Within GGA-PBEsol, epsilon-titanium dihydride (biaxially strained by +0.8% in the (001) plane) is found to have a mean atomic volume of 7.0 Å³ per atom. Measurements on unstrained TiH2 (I4/mmm) find a volume of 7.25 Å³/atom (diffraction).
Within GGA-PBEsol, olivine LFP (biaxially strained by -2% in the (001) plane) (remark: not the ground state) is found to have a mean atomic volume of 9.9 Å³ per atom. Experimentally, unstrained LiFePO4 (Pnma) has a volume of 10.41 Å³/atom (diffraction).
Within optB88-vdW, indium (space group #221) is found to have a mean atomic volume of 30.0 Å³ per atom. When In (I4/mmm) is measured, the volume is 25.49 Å³/atom (diffraction).
TiRuO4 (space group #14) was studied in GGA-PBEsol, where its mean atomic volume equals 9.5 Å³ per atom.